First-principles data

We ran r2SCAN+rVV10 on the (101) surface of KSc3O5 in Pnma and found that its E_surf is 1.0 J m-2. We ran r2SCAN+rVV10 on ZnSnP2 in P31m and found that its net magnetization is 0.0 μB/atom. When Mo3O8 in P2_1/m is calculated with r2SCAN+U, the maximum local magnetic moment is 0.43 Bohr magnetons and the FM stabilisation energy against the most favourable competing order is -5 meV per magnetic atom. We ran HSE06 hybrid DFT on Gd3ZrO5N in Cmc2_1 and found that its calculated smallest direct gap is 3.04 eV, its calculated energy gap including spin-orbit interaction is 3.03 eV, its crystal density is 7.53 g/cc and its energy above the convex hull of competing phases is 79 meV/atom. We ran DFT (PBEsol) on Hf3ZrC4 in Pm-3m and found that its net magnetization is 0.0 μB/atom. We ran HSE06 hybrid DFT on BaSrTa2O4N2 in Cmc21 and found that its calculated smallest direct gap is 1.77 eV and its calculated energy gap including spin-orbit interaction is 1.74 eV. Experiment gives BaSrTa2O4N2 (alloy, Pm-3m) a band gap of 1.95 eV (diffuse reflectance). When the (103) surface of Ir4SnSb3 in Pmmn is calculated with r2SCAN meta-GGA, the E_vac − E_F is 4.7 eV. We ran r2SCAN meta-GGA on LiGdH2O in Pnma and found that its maximum local magnetic moment is 6.83 Bohr magnetons, its saturation magnetization is 0.00 T and its FM stabilisation energy against the most favourable competing order is -4 meV per magnetic atom. We ran r2SCAN meta-GGA on Pd4InBi7 in P-43m and found that its formation enthalpy is -0.2 eV/atom. We ran r2SCAN meta-GGA on Dy10TiSi9O34 in Cm (remark: 4f moments left out) and found that its net magnetization is 0.0 μB/atom. We ran r2SCAN meta-GGA on Ga33O47 in Pm and found that its bulk modulus B_0 is 155 GPa. We ran r2SCAN meta-GGA on Ba4Mo3S7 in Fm-3m and found that its crystal density is 4.79 g/cc, its energy above the convex hull of competing phases is 107 meV/atom and its cohesive energy is 4.89 eV/atom.